First-principles data

GGA-PBEsol run on Mn-Fe-Ni compound MnFe2Ni3 (space group Pmmm, #47), (100) in-plane biaxial strain of -0.75% finished: net magnetic moment μ = 1.33 Bohr magnetons per atom
LDA run on Al4NPAs2 (space group Pmm2, #25) (remark: doubtful: it includes the strain energy of another functional's geometry) finished: ΔHf = -0.05 eV/atom
r2SCAN+rVV10 run on ScInSi2O7 (space group C2/c, #15) finished: harmonic mean of the directional hole effective masses = 2.721 m_0
MACE-MPA-0+D3(BJ) (machine-learned potential) run on Se5S (space group C2, #5) (remark: doubtful: it relaxed to a cell whose proportions differ from the given one's by over 8%) finished: cell volume per atom = 28.3 Å³ per atom
GW (G0W0@PBE) run on ferroelectric sodium nitrite, -3.6% biaxial strain parallel to (100), zero out-of-plane strain finished: calculated min. direct gap = 6.713 eV; vs measured: unstrained NaNO2 (Imm2): optical gap = 3.22 eV (77 K, optical absorption onset)
GGA-PBE run on AlNbCSi (space group R3m, #160), in the VNbCSi lattice finished: average DOS within approximately ±0.2 eV of the Fermi level = 0.291 states/eV per atom, ⟨vF⟩ = 5.836 10⁵ m/s
PET-OMAD-S (machine-learned potential) run on epsilon-iron monosilicide (space group P213, #198) finished: cell volume per atom = 10.7 Å³ per atom
GGA-PBE run on SiO2 (space group P6222) finished: calculated min. direct gap = 5.940 eV; vs measured: SiO2 (P42/mnm): optical gap = 8.75 eV (single crystal, 290 K, optical absorption threshold)